DFT results

r²SCAN+U gives VO (P-6m2) a volume of 10.1 Å³ per atom. As measured, VO (Fm-3m) has a volume of 8.74 Å³/atom (diffraction). DFT-PBE predicts that NdPtSn (Pnma) has a volume of 23.6 Å³ per atom.